Calculated properties

With PBEsol, we obtain for Mo$_3$RuSi$_8$ in No. 65 a DOS within ~0.4 eV of E$_F$ of 0.338 states/eV per atom.
Calculations on a Cl dopant on a C site ($\mathrm{Cl_{C}}$) (site 3 of 4) in CHfNTi in No. 6 (25% Cl) with r²SCAN yield a DOS within ~0.4 eV of E$_F$ of 0.354 states/eV per atom.
Calculations on a Cu dopant on a Ni site ($\mathrm{Cu_{Ni}}$) (site 3 of 3) in Co$_3$Fe$_2$Ni$_3$ in No. 47 (1 in 12) with PBEsol yield a DOS within ~0.4 eV of E$_F$ of 0.878 states/eV per atom, a spin polarisation near the Fermi level of -42.78 %, a cell spin magnetic moment of 46.8 μ_B and a largest single-site spin moment (m$_{max}$) of 2.649 μ_B.
Calculations on the neutral H interstitial ($\mathrm{H_{i}}$) in Ba$_2$O$_6$TaTi in No. 123 (30-atom cell) with PBEsol yield a DOS within ~0.4 eV of E$_F$ of 0.173 states/eV per atom.
With PBE, we obtain for a neutral Ni vacancy ($\mathrm{V_{Ni}}$) (site 2 of 3) in Co$_2$Ni$_3$PtSi$_6$ in No. 6 (24-atom cell) a DOS within ~0.4 eV of E$_F$ of 0.317 states/eV per atom.
Calculations on the neutral H interstitial ($\mathrm{H_{i}}$) in Co$_6$MoTi in No. 187 (24-atom cell) with r²SCAN yield a DOS within ~0.4 eV of E$_F$ of 0.842 states/eV per atom.
With GFN1-xTB (tight binding), we obtain for diamond-cubic Ge a DOS within ~0.4 eV of E$_F$ of 0.060 states/eV per atom, a polycrystalline shear modulus in the Voigt-Reuss-Hill approximation of 33.24 GPa, an E$_{VRH}$ of 86.01 GPa, a C11 of 104.4 GPa, a C12 of 52.00 GPa and a C44 of 38.97 GPa. Experimentally, it has a shear modulus of 53 GPa, a Young's modulus of 141 GPa (single crystal), a C11 of 129 GPa (single crystal, 300 K), a C12 of 48.3 GPa (single crystal, 300 K) and a C44 of 67.1 GPa (diamond structure).
Calculations on a neutral Si-on-Ge antisite in WGeSi in I4mm (27-atom cell) with PBEsol yield a DOS within ~0.4 eV of E$_F$ of 0.194 states/eV per atom.